| Crystal | Space group | System | expt. | Theory | Remark | Result |
|---|---|---|---|---|---|---|
| cubic EuZn | Pm-3m | - | volume = 27.61 Å³/atom (diffraction) | DFT-r2SCAN | - | volume 26 Å³/atom |
| orthorhombic Ra2VNF6 | Cmmm | - | - | r2SCAN+U | - | density 4.07 g/cm³; energy above competing phases 87 meV/atom |
| NdAu2In | Fm-3m | no spin | - | DFT-PBE | - | density 11.89 g/cm³; states at Fermi level 0.40 per eV per atom |
| rhombohedral NaLa2TaO6 | R3 | - | - | r2SCAN+rVV10 | - | computed band gap 4.7 eV |
| tetragonal K2MoCl6 | I4/mmm | - | - | r2SCAN+U+rVV10 | - | net magnetic moment 0.0 μB/atom |
| Li4Fe3O7 | C2/m | - | - | r2SCAN+U | - | volume 9 Å³/atom |
| Tm2In | P63/mmc | - | - | DFT-r2SCAN | 4f moments left out; the magnetic order is undecided | largest atomic moment 0.21 μB; magnetisation 0.09 T; size of the spin polarisation at Fermi level 51 %; lead of parallel spins over the best other order 3 meV per magnetic atom |
| HfSCl | Pmmn | - | - | HSE06+D3 | - | net magnetic moment 0.0 μB/atom |